DFT results

* hcp Ru, P = 6 GPa: GGA-PBE density of states N(E) averaged over approximately E_F ± 0.2 eV 0.692 states/eV per atom, average band velocity magnitude at E_F 7.652 10⁵ m/s
* B1 SrTe: GGA-PBE effective mass of electrons 0.36 m_0
* tetragonal LaC2 in I4/mmm, +2.4% biaxial strain in the (001) plane, other dimensions held: r²SCAN ρ_0λ within the basal plane 16.06 10⁻¹⁶ Ω m², ρλ along the c-axis 9.847 10⁻¹⁶ Ω m², strain energy E_s 12.45 meV/atom, mean in-plane normal stress in the tension-positive convention 4.548 GPa
* fluorite CdF2, in the unit cell of HgF2: GW (G0W0 from PBE) calculated minimum direct band gap 5.768 eV; vs experiment: unstrained CdF2 (Fm-3m): smallest direct gap = 8.4 eV
* beta-cristobalite SiO2 in I-42d, #122: DFT-LDA effective mass of electrons 1.41 m_0; vs experiment: SiO2 (amorphous): electron mass = 0.5 m_e (film, tunnelling effective mass, thermally grown thin oxide, Fowler-Nordheim tunnelling)
* AlGaP2 in P-4m2, #115: GGA-PBEsol maximum zone-centre vibrational frequency of the computational cell 433.8 cm-1, AlP–GaP mixing energy (F-43m endmembers as reference) 4.214 meV/atom
* HfTi2CN2 in P-3m1, #164: PET-OMat-S (machine-learned potential) elastic constant C44 172.2 GPa, Poisson's ratio (Hill) 0.227, polycrystalline P-wave velocity 7.542 km s⁻¹, v_t (polycrystal) 4.481 km s⁻¹, elastic Debye temperature θ_D 672.5 K
* Os2Al3 in I4/mmm, #139: DFT-LDA volume per atom 13.5 Å3/atom
* Pb2SnSTe2 in P-3m1, #164: GGA-PBEsol elastic constant C44 48.69 GPa, Poisson's ratio (Hill) 0.255, polycrystalline P-wave velocity 3.425 km s⁻¹, v_t (polycrystal) 1.965 km s⁻¹, elastic Debye temperature θ_D 209.7 K
* MgSiS3 in R-3, #148: GGA-PBEsol enthalpy of formation -0.90 eV per atom
* CuAl2-type CuIn2: GGA-PBEsol electrical resistivity at 300 K 6.1 micro-ohm cm
* diamond cubic Sn, P = 6 GPa: GGA-PBE volume per atom 32.7 Å3/atom; vs experiment: Sn (Fd-3m) at ambient pressure: volume = 34.19 Å³/atom (diffraction)